Computed values

Compound	Space group	System	Functional	Remark	Result	observed
Al₃P₂Sb	Imm2, #44	-	PBE+D3(BJ)	-	formation energy -0.41 eV per atom	-
WNbMoC₃	P3m1, #156	-	DFT-r2SCAN	-	density 10.59 g/cm³; mean distance to the nearest neighbour 2.182 Å; lattice constant a 3.108 Å; lattice constant c 7.660 Å; mean distance from the Mo site to its 6 nearest neighbours 2.202 Å	-
Ni3GeS4O	P-6m2	-	CHGNet 0.3.0 (machine-learned potential)	without LO-TO splitting	highest zone-center phonon 911 cm⁻¹	-
NbHfB₄	P6/mmm, #191	-	DFT (LDA)	-	volume 9.2 Å³ per atom	-
TlBr	-	sheet, +1.6% biaxial strain in its plane	PW91	-	electron affinity 2.57 eV	-
Hf3Zr3AlPb	R-3	-	SevenNet-l3i5 (machine-learned potential)	-	volume 21.5 Å³ per atom	-
hcp Mg	-	+2.25% strain along [112̄0], no Poisson relaxation	EAM (force field)	without LO-TO splitting	highest zone-center phonon 314 cm⁻¹	unstrained Mg (hcp, P63/mmc): highest zone-centre phonon 7.23 THz (290 K, Γ3+ mode, from force-constant fit to measured phonon data)
hcp Co	P63/mmc	-	WC	-	magnetic moment 1.62 μB per atom	saturation moment per atom 1.71 μB
VCrCo₂O₆	C2, #5	-	DFT-r2SCAN	-	largest spin moment on one atom 2.760 μB	-
SnHf₂S₃Se₃	-	free-standing 2D crystal, biaxially strained in plane by -1.5%	PET-MAD-S 1.6 (machine-learned potential)	-	energy relative to the unstrained cell 4.565 meV/atom; mean in-plane stress, positive in tension -1.253 N/m	-
ScInGaN3	P3m1	-	DFT-PBEsol	-	formation energy -0.67 eV per atom	-
Zn₃CdSe₄	P4̄3m, #215	(001)-plane biaxial strain: +0.8%	HSE06@PBE	-	calculated smallest direct gap 1.963 eV	Zn3CdSe4 (alloy, F-43m): band gap 2.46 eV (film, 15 K, photoluminescence)
SnGeO4	Cmmm	+2% biaxial strain in the (001) plane, other dimensions held	DFT-PBEsol	-	energy relative to the unstrained cell 10.15 meV/atom; mean in-plane stress, positive in tension 7.611 GPa	-
ZnCdS₂	R3̄m, #166	-	DFT-PBEsol	-	volume 17.6 Å³ per atom	-
GeS	-	free-standing 2D crystal, biaxially strained in plane by +1.2%	revPBE	doubtful	electron effective mass 0.70 electron masses	-
HfMg₄SiO₈	C2/m, #12	uniaxial strain ∥ [010]: +2%	DFT-PBE	-	volume 11.0 Å³ per atom	-
BeLiAs	P4/nmm, #129	(110)-plane biaxial strain: +1.5%	SevenNet-0 (machine-learned potential)	without LO-TO splitting	highest zone-center phonon 479 cm⁻¹	-
Al₂GaPAs₂	P3m1, #156	uniaxial strain ∥ [0001]: +0.75%	DFT-r2SCAN	-	volume 22.1 Å³ per atom	-
SnGe9Si2	P3m1	-	CHGNet 0.3.0 (machine-learned potential)	-	volume 24.1 Å³ per atom	-
Al₂CoTa	P4/mmm, #123	-	DFT-PBE	doubtful	spin polarisation near the Fermi level -18.86 %; largest spin moment on one atom 0.385 μB	-
PbSnCs₂Cl₃Br₃	Pm, #6	under 3 GPa pressure	DFT-PBE	-	lattice constant a 7.612 Å; lattice constant b 5.881 Å; lattice constant c 7.602 Å; density 4.578 g/cm³; mean distance to the nearest neighbour 2.944 Å; change in volume -11.63 %	-
Mg₃Sb₂	P3̄m1, #164	-	SevenNet-l3i5+D3(BJ) (machine-learned potential)	-	bulk modulus 47 GPa	bulk modulus 38 GPa (trigonal CaAl2Si2-type, 300 K, equation of state fit to powder XRD)
AgLaOTe	P3m1, #156	-	SevenNet-l3i5+D3(BJ) (machine-learned potential)	-	volume 25.4 Å³ per atom	-
TaFeBa₂O₆	P4/mmm, #123	-	DFT-PBE	not the ground state	volume 13.9 Å³ per atom	-
Ge₂Sb₂Se₅	Cm, #8	+1.6% equibiaxial strain in (010), other strain components zero	HSEsol	-	calculated smallest direct gap 0.453 eV	-
CdGeP₂ chalcopyrite	-	uniaxial strain ∥ [100]: -0.75%	PET-MAD-S 1.6+D3(BJ) (machine-learned potential)	-	energy relative to the unstrained cell 0.270 meV/atom; uniaxial stress, positive in tension -0.491 GPa	-
Al₄P₃As	Amm2, #38	-	DFT-PBE	-	formation energy -0.59 eV per atom	-
In2GaAlO6	R3	+3% biaxial strain in the (0001) plane, other dimensions held	DFT-PBEsol	-	mean distance to the nearest neighbour 2.010 Å; shortest distance from Ga to its first shell of neighbours 2.003 Å; longest distance from Ga to its first shell of neighbours 2.111 Å	-
HfZrO4	P-4m2	+1.12% shear strain between [110] and [001]	DFT-PBE	-	calculated band gap 4.29 eV	-
MnCoNi2	Pmmm	-0.75% uniaxial strain along [010]	BLYP	-	magnetic moment 1.54 μB per atom	-
WSSe	-	free-standing 2D crystal, biaxially strained in plane by -0.8%	CHGNet 0.3.0 (machine-learned potential)	-	energy relative to the unstrained cell 1.836 meV/atom; mean in-plane stress, positive in tension -1.044 N/m	-
AlGa₃In₄N₈	Pm, #6	-	GFN1-xTB (tight binding)	without LO-TO splitting	highest zone-center phonon 510 cm⁻¹	-